DFT results

| crystal | symmetry | system | theory | remark | result | expt. |
|---|---|---|---|---|---|---|
| Li2ZnSnS3Se | P1 | - | PET-MAD-S 1.6 (machine-learned potential) | - | K<sub>0</sub> 41 GPa | - |
| VZrCN | I4<sub>1</sub>md | - | PBEsol | - | cell volume per atom 10.5 Å³/atom | - |
| ScAgS<sub>2</sub> | P-42<sub>1</sub>m | - | PET-MAD-S 1.6 (machine-learned potential) | - | cell volume per atom 19.4 Å³/atom | - |
| Ba2Ca2SiGeS8 | Pm | - | PBEsol | - | enthalpy of formation -1.56 eV atom⁻¹ | - |
| NiPt<sub>5</sub>Cu<sub>4</sub>Ga<sub>2</sub> | C2/m | under 12 GPa | MACE-MPA-0 (machine-learned potential) | - | lowest q = 0 optical phonon frequency ν<sub>opt</sub> (minus sign if imaginary) 40.21 1/cm | - |
| AuIn2 | Fm-3m | +1% biaxial strain in the (110) plane | PBEsol+D3 | - | average DOS within approximately ±0.2 eV of the Fermi level 0.333 states/eV per atom; average Fermi velocity 11.74 10⁵ m/s; strain energy E<sub>s</sub> 0.634 meV per atom; average in-plane stress (tensile positive) 0.817 GPa | - |
| Zr6C5 | C2/m | on the lattice of Ti6C5 | PBEsol | - | average DOS within approximately ±0.4 eV of the Fermi level 0.252 states/eV per atom | - |
| Hf<sub>2</sub>GeS<sub>4</sub>Se<sub>2</sub> | Cm | under uniaxial strain of -1% in the [010] direction | HSE06+D3(BJ) | without LO-TO splitting | highest Γ-point phonon frequency 371 1/cm | - |
| fluorite-type lanthanum dihydride | Fm-3m | (110)-plane biaxial strain: +3% | HSE06 | - | average DOS within approximately ±0.2 eV of the Fermi level 0.255 states/eV per atom; average Fermi velocity 6.395 10⁵ m/s; strain energy E<sub>s</sub> 11.52 meV per atom; average in-plane stress (tensile positive) 3.960 GPa | - |
| Cs<sub>2</sub>SiP<sub>2</sub> | Ibam | - | r2SCAN | - | low-frequency dielectric constant 9.4 | - |
| NaRa<sub>2</sub>O<sub>6</sub>Cl | Fm-3m | - | r2SCAN+D3(BJ) | - | electron effective mass 0.48 mₑ | - |
| InGaSSe | P6<sub>3</sub>mc | under +0.75% shear between [1-100] and [0001] | HSE06+D3 | - | calculated lowest direct bandgap 1.654 eV; strain energy E<sub>s</sub> -0.480 meV per atom; τ 0.022 GPa | - |
| HfZrNbTe<sub>6</sub> | P3m1 | - | PBEsol+DMFT | - | maximum PM-phase persistent d-shell moment 0.321 μB; max. d-shell μ<sub>inst</sub> 1.804 μB; mass enhancement m*/m 1.150 | - |
| Cd<sub>3</sub>Hg<sub>2</sub>S<sub>4</sub>Se | R3m | - | MACE-MPA-0 (machine-learned potential) | - | K<sub>0</sub> 47 GPa | - |
| RhCuAs | F-43m | - | AM05 | - | average DOS within approximately ±0.2 eV of the Fermi level 0.637 states/eV per atom; average Fermi velocity 6.088 10⁵ m/s; G<sub>VRH</sub> 28.76 GPa; aggregate Young's modulus Y (VRH) 81.52 GPa; elastic modulus C<sub>11</sub> 184.6 GPa; elastic modulus C<sub>12</sub> 154.0 GPa | - |
| CdS (cadmium monosulfide) | P4<sub>2</sub>/mnm | under uniaxial strain of -2.4% in the [110] direction | PBEsol | without LO-TO splitting | highest Γ-point phonon frequency 314 1/cm | CdS (F-43m): highest zone-centre phonon = 246 cm⁻¹ (film, 4.1 nm, 100 K, in situ resonant Raman) |
| HfNbC<sub>2</sub> | R-3m | (11-20)-plane biaxial strain: +1% | MGGAC | - | average Fermi velocity 6.680 10⁵ m/s | - |
| Mg<sub>2</sub>Ag<sub>4</sub>Si<sub>2</sub>SeS<sub>7</sub> | Pm | - | PBEsol | - | transverse sound velocity v<sub>t</sub> of the polycrystalline aggregate 2.034 km/s; Debye temperature (elastic) 246.1 K | - |
| SnB2TiS6 | R-3 | +0.5% biaxial strain in the (0001) plane | PBEsol | - | strain energy E<sub>s</sub> 0.334 meV per atom; average in-plane stress (tensile positive) 0.550 GPa | - |
| ordered In0.25Al0.25Ga0.5Sb | Amm2, no. 38 | - | LDA | - | calculated lowest direct bandgap 0.147 eV | - |
| Al<sub>5</sub>P<sub>4</sub>As | Imm2 | - | optB88-vdW | - | reciprocal of the direction-averaged inverse hole effective mass 0.446 mₑ | - |
| AlN (aluminium nitride) | P4<sub>2</sub>/mnm | - | HSE06 | - | calculated band gap E<sub>g</sub> 5.24 eV | AlN (2H wurtzite, P63mc): band gap = 6.3 eV (direct) |
| Cd<sub>2</sub>HgZn<sub>2</sub>S<sub>5</sub> | R3m | - | PBEsol | - | lowest q = 0 optical phonon frequency ν<sub>opt</sub> (minus sign if imaginary) 25.36 1/cm | - |
| YHCl<sub>2</sub> | P6<sub>3</sub>/mmc | - | optB88-vdW | - | electron effective mass 1.30 mₑ | - |